Calculated properties

Crystal	Symmetry	Theory	Volume per atom [Å^3/atom]	measured
Au$_3$Zn	#194	r2SCAN+rVV10	16.4	Au3Zn (Cmce): volume 16.26 Å³/atom (diffraction)